Simulation summary

compound	space group	functional	bulk modulus [GPa]	lab value
Sr2Ru2Al2B	I4/mmm	DFT (r2SCAN)	49	-
CdBe2Ge5As2Te2	P-4m2	DFT (r2SCAN)	64	-
Mg2Tl2S3	R-3m	DFT-PBEsol	29	-
Rh2Ir2Cu	R-3m	DFT (r2SCAN)	291	-
Ti4Sc5N7	R-3m	DFT (r2SCAN)	201	-
C14 Laves phase Au2K	-	DFT (r2SCAN)	62	-
Al5AgTe2Se6	C2	r2SCAN+rVV10	42	-
HfTh3Li8Te12	C2	DFT (r2SCAN)	28	-
Cu2TlO4	I4_1/a	r2SCAN+U+rVV10	162	-
KNa2LaPd6B2	R3m	DFT (r2SCAN)	62	-
Zn7AlOF15	Pmm2	r2SCAN+rVV10	123	-
arsenic telluride	Cm	r2SCAN+rVV10	21	As2Te3 (C2/m): bulk modulus 24 GPa (powder, high-pressure X-ray diffraction)